Computed values

TiS3 [P21/m]; r2SCAN+rVV10; volume per atom: 18.6 Å^3/atom [experimental value: volume 18.12 Å³/atom (293 K, diffraction)]
Al0.75Sc0.25F3 [R-3c], configurationally random alloy; r2SCAN; formation enthalpy: -3.95 eV atom⁻¹
NaCl-type magnesium selenide, iron at the magnesium position, Δμ at the growth limit of lowest defect ΔHf; r2SCAN with HSE06 band edges; midgap formation energy: 0.60 eV
MgLa2GeO6 [R-3], erbium at the lanthanum position; HSE06 (remark: 4f levels left out); transition level ε(2+/0) measured from the VBM: 0.69 eV; transition level ε(2+/0) measured down from the CBM: 5.31 eV